How well do first-principles methods describe PbZnSiO4 (Pna21)?

Volume
- calculated, DFT-r2SCAN: 14.14 Å³/atom
- lab: 14.13 Å³/atom (diffraction)

Density
- calculated, DFT-r2SCAN: 6.12 g/cm³
- lab: 5.9 g/cm³ (larsenite, natural mineral, specific gravity)